Simulation summary

AgGeSb [F-43m]; PET-OMAD-S (machine-learned potential); lowest optical phonon at the zone centre (negative if imaginary) 59.15 cm⁻¹
ordered Ta$_{0.5}$Nb$_{0.5}$CoSi [P-4m2], -1.5% isotropic strain within the (001) plane; WC; volume 14.3 Å³ per atom
ScTi$_7$ [P-6m2]; PET-OMAD-S (machine-learned potential); formation energy 0.04 eV per atom
NbMoS$_3$Se [P3m1]; HSEsol; computed band gap 0.00 eV
Sn$_4$PbSeTe$_4$ [R3m]; HSE06; formation energy -0.33 eV per atom
Pd5SnGe [P4/mmm]; MACE-MPA-0 (machine-learned potential); formation energy -0.51 eV per atom
LuAu$_2$AgGa$_2$ [P-3m1]; HSE06; density of states within about 0.2 eV of the Fermi level 0.340 states/eV per atom
Li$_2$HgSiS$_3$Se [Cm]; SevenNet-0 (machine-learned potential); formation energy -0.81 eV per atom
W$_6$Pb$_2$GeP$_3$ [Cmm2]; PBEsol; density of states within about 0.4 eV of the Fermi level 0.524 states/eV per atom; shear modulus (Hill average) 100.6 GPa; Young's modulus (Hill average) 247.9 GPa; highest zone-centre vibration of the computed cell 392.8 cm⁻¹; energy of mixing from W2GeP and W2PbP in the P4mm structure 57.73 meV/atom; Poisson's ratio (Hill average) 0.232
W2NbIr [P42/mmc], on the lattice of Ta2NbIr; WC; density of states within about 0.2 eV of the Fermi level 1.243 states/eV per atom
VGeSb [I4mm], cell parameters taken from VGeAs; HSE06; lowest optical phonon at the zone centre (negative if imaginary) 211.9 cm⁻¹
V$_4$Au$_2$CN [P-3m1]; PBEsol; bulk modulus 220 GPa
ZrZnSi [P-6m2]; OFR2; computed band gap 0.00 eV
AsSeCl [C2/m], pressurized to 4 GPa; rVV10; volume 22.9 Å³ per atom
AlVO$_4$ [P2/c]; LDA; formation energy -3.02 eV per atom
r-BN [R3m], -1% biaxial strain in the (0001) plane; rev-vdW-DF2; volume 8.7 Å³ per atom [experiment: unstrained BN (F-43m): volume 5.91 Å³/atom (diffraction)]
Rh$_3$Pt [I4/mmm]; PBEsol; resistivity from phonons at 300 K (in the basal plane) 5.489 μΩ cm; resistivity from phonons at 300 K (along c) 6.138 μΩ cm; electron-phonon coupling constant λ 0.374; electrons' mean free path at 300 K 7.091 nm
MnPt$_2$Ga [Fm-3m]; OFR2; volume 14.5 Å³ per atom
Cd$_2$GeSe$_4$ [I-42m]; r2SCAN (remark: without LO-TO splitting); highest zone-center phonon frequency 280 cm⁻¹
C15 TaCr$_2$, +2% strain along the [111] axis, no transverse cell relaxation; r2SCAN; density of states within about 0.2 eV of the Fermi level 0.866 states/eV per atom; energy relative to the unstrained cell 6.388 meV/atom; uniaxial stress, positive in tension 7.384 GPa
AgHg2GaSe4 [I-42m]; PBEsol; volume 26.5 Å³ per atom
Ba$_4$Hf$_3$SnO$_{12}$ [P4/mmm]; r2SCAN; lowest optical phonon at the zone centre (negative if imaginary) 59.13 cm⁻¹; mean electronic relative permittivity 4.308; long-wavelength refractive index (mean over directions) 2.075; birefringence (extraordinary less ordinary index) 0.006
ordered W$_{0.5}$Mo$_{0.5}$SiC$_2$ [P3m1]; OFR2; formation energy 0.14 eV per atom
Ba2CuO2F [R-3m], +1% biaxial strain in the (0001) plane; r²SCAN+D3(BJ)-ATM (remark: without LO-TO splitting); highest zone-center phonon frequency 642 cm⁻¹